Compound & Symmetry & System & Functional & Remark & Result & experiment \\
\hline
ZnTa2O6 & P-3 & - & HSE06 & - & theoretical bandgap 5.02 eV & ZnTa2O6 (Pbcn): band gap = 4.36 eV \\
tetragonal Be3MgTe4 & I-42m & carriers: holes & a model fitted to full electron-phonon transport (PBEsol, on bands fitted to HSE06's, with spin-orbit coupling) & - & highest direction-averaged hole power factor (PF), modeled by a fit to full matrix elements 13 μW/(cm K²) & - \\
Li2CaSe2 & P-3m1 & - & a fit to the RPA's screening (on r2SCAN's bands) & - & screening parameter μ 1.19 Å⁻¹ & - \\
tetragonal Nb5S4 & I4/m & - & r2SCAN & - & incompressibility 143 GPa & - \\
orthorhombic GaSc2N3 & Cmc21 & - & r2SCAN & - & atomic volume 12.7 Å^3/atom & - \\
cubic Rh3La4 & I-43d & - & r2SCAN & - & atomic volume 25.9 Å^3/atom & volume = 25.70 Å³/atom (diffraction) \\
YPtH & Cmcm & - & r2SCAN & - & ΔH_f -0.93 eV atom⁻¹ & - \\
tetragonal NiRbN2 & P4/mmm & - & r2SCAN & - & incompressibility 47 GPa & - \\
rhombohedral Hf5Sc2O13 & R3 & - & r2SCAN & - & theoretical bandgap 4.75 eV & - \\
tetragonal K8CsBr & I4/mmm & (116) face & r2SCAN+rVV10 & - & WF 2.14 eV & - \\
hexagonal Na3HTe & P63/mmc & - & r2SCAN & - & modulus of rigidity 16 GPa; modulus of elasticity 40 GPa & - \\
WOF6 & Cm & (001) surface & r2SCAN+U+rVV10 & - & surface energy σ 0.09 J m-2 & - \\
tetragonal AlSbO4 & I41md & - & HSE06 & - & theoretical bandgap 3.46 eV & - \\
orthorhombic WYC2 & Pnma & - & r2SCAN & - & ω_p,mid/ω_p,max (principal values) 0.88; solar absorptivity of a planar surface 50 %; daylight transmittance at a film thickness of 10 nm 27 %; −ε′/ε″ (633 nm) 0.00; reflectivity at 633 nm 48 %; ΔR between polarizations at 633 nm 6 points & - \\
Ca9Pd & P-3m1 & - & r2SCAN & - & modulus of rigidity 9 GPa; modulus of elasticity 24 GPa & - \\
monoclinic Fe2SrO4 & P21/c & - & HSE06 & - & theoretical direct band gap 4.38 eV; theoretical band gap including spin-orbit coupling 4.32 eV & - \\
tetragonal BiCa5LiS2F10 & I4mm & (103) face & r2SCAN & - & surface energy σ 0.56 J m-2 & - \\
rhombohedral ordered Ta1.25Nb0.75O3 & R3 & temperature: 300, grain: 50 & r2SCAN & - & lattice contribution to the c-axis thermal conductivity at 300 K from Boltzmann transport theory at the r2SCAN level 14.36 W/m-K; ratio of polycrystalline to single-crystal lattice thermal conductivity for 50 nm grains at 300 K in r2SCAN 31 % & - \\
cubic Pb3CaS4 & Pm-3m & - & r2SCAN & - & magnetization M 0.00 μ_B/atom & - \\
triclinic SiP4SeCl2 & P-1 & - & HSE06 & - & theoretical direct band gap 1.16 eV; theoretical band gap including spin-orbit coupling 1.16 eV & - \\
chalcopyrite BeSiN2 & - & - & HSE06 & - & theoretical bandgap 4.88 eV & - \\
triclinic TiAg2O3 & P-1 & - & r2SCAN+U & - & ΔH_f -1.74 eV atom⁻¹ & - \\
tetragonal LaSrSe2 & P4/mmm & - & r2SCAN & - & modulus of rigidity 35 GPa; modulus of elasticity 87 GPa & - \\
tetragonal W2InLaO8 & I-4 & - & HSE06 & - & theoretical direct band gap 2.57 eV; theoretical band gap including spin-orbit coupling 2.35 eV & - \\
SiF & P-3m1 & - & BSE on r2SCAN & - & F K-edge XLD 1.51 Mb; Bethe-Salpeter exciton binding energy E_b of the first F 1s absorption peak 0.5 eV & - \\
CoNi3H6 & P1 & - & r2SCAN & - & ΔH_f 0.08 eV atom⁻¹ & - \\
rhombohedral Be3N2 & R3m & temperature: 300, bands: hse06, carriers: electrons, doping: 19 & phonons at Γ and the response to a field (r2SCAN+rVV10) & - & static dielectric constant ε_s (AMSET input) 12.8; effective phonon energy for polar optical scattering 107 meV & - \\
Cr4RuC4 & R3m & - & r2SCAN & - & modulus of rigidity 218 GPa; modulus of elasticity 517 GPa & - \\
cubic W3Nb & Fm-3m & (110) face & r2SCAN & - & WF 4.69 eV & - \\
B82-AlZr2 & - & - & PBEsol & - & D_calc 5.81 g/cm³; E_compound − E_competing phases 22 meV/atom; electronic DOS g(E_F) 0.89 per eV per atom & AlZr2 (phase not stated): density = 5.654 g/cm³ (X-ray density) \\
monoclinic V2GaKO7 & P21/c & temperature: 300 & PBEsol & - & phonon thermal conductivity κ_ph in the best heat-conducting direction at 300 K (Boltzmann transport, PBEsol functional) 1.44 W/m-K; average lattice thermal conductivity of the isotopically pure crystal at 300 K (BTE, PBEsol) 1.11 W/m-K; PBEsol-BTE ratio of four-phonon to total scattering for heat-transporting modes at T = 300 K 27.1 %; Λ_50 (PBEsol phonon BTE, 300 K) 0.9 nm; a-axis lattice thermal conductivity at 300 K (BTE, PBEsol) 0.94 W/m-K; lattice thermal conductivity along the b axis at 300 K from the Boltzmann transport equation with PBEsol 0.98 W/m-K & - \\
tetragonal Bi2DyO4I & P4/mmm & (001) face & r2SCAN & may be polar & surface energy σ 0.80 J m-2 & - \\